Computed values

Experimentally, In2Si2O7 (C2/m) has a volume of 11.89 Å³/atom (300 K, diffraction). Calculations on thortveitite-type In2Si2O7 with PET-OMAD-S (machine-learned potential) yield a volume of 12.0 Å³/atom.
Calculations on CoNiB2 (Pmn21, #31) with PBE yield a volume of 7.9 Å³/atom.
Calculations on HgCd5S2Se4 (P3m1, #156) (+2.4% biaxial strain in the (0001) plane) with LDA yield a volume of 27.0 Å³/atom.
Experimentally, LaSe (Fm-3m) has a volume of 27.60 Å³/atom (diffraction). Calculations on B1 LaSe with PBEsol yield a volume of 27.3 Å³/atom.
In experiments on Al2PtLi (Fm-3m), the volume is 13.44 Å³/atom (diffraction). Calculations on Al2PtLi (Fm-3m, #225) with PET-OMAD-S (machine-learned potential) yield a volume of 13.8 Å³/atom.
Experiment gives Hf3N4 (I-43d) a volume of 10.75 Å³/atom (diffraction). With PBE, we obtain for spinel Hf3N4 a volume of 13.4 Å³/atom.
With WC, we obtain for SiSn (Pmma) a volume of 27.2 Å³/atom.
Calculations on Ti3SrBa2O9 (Cm, #8) (+1% biaxial strain in the (001) plane) with r2SCAN yield a volume of 12.9 Å³/atom.
In the lab, unstrained SiC (24-layer polytype, R3m) shows a volume of 10.37 Å³/atom (diffraction). With PET-OMat-S (machine-learned potential), we obtain for 4H-SiC (P63mc) (+0.5% uniaxial strain along [0001]) a volume of 10.5 Å³/atom.
Calculations on Ni4SiGe3 (Pmn21) (+3% uniaxial strain along [001]) with LDA yield a volume of 12.5 Å³/atom.
Calculations on GaFe3Zr2 (P63/mmc, #194) (+0.8% biaxial strain in the (10-10) plane) with PBEsol yield a volume of 14.4 Å³/atom.
Calculations on InKAg2F6 (Fm-3m, #225) with PBEsol yield a volume of 17.6 Å³/atom.
Calculations on YSc2In2N5 (I4mm) with r2SCAN yield a volume of 12.7 Å³/atom.
In experiments on HgSe (F-43m), the volume is 28.15 Å³/atom (diffraction). With PET-OMAD-S (machine-learned potential), we obtain for zinc-blende HgSe (F-43m) a volume of 28.8 Å³/atom.
Experiment gives Cu3Se2 (P-421m) a volume of 17.56 Å³/atom (diffraction). Calculations on Cu3Se2 (P4mm, #99) with PET-OMAD-S (machine-learned potential) yield a volume of 16.1 Å³/atom.
In experiments on unstrained AlTa4C3 (P63/mmc), the volume is 12.64 Å³/atom (293 K, diffraction). With PBEsol, we obtain for AlTa4C3 MAX phase (-2.4% biaxial strain in the (0001) plane) a volume of 12.2 Å³/atom.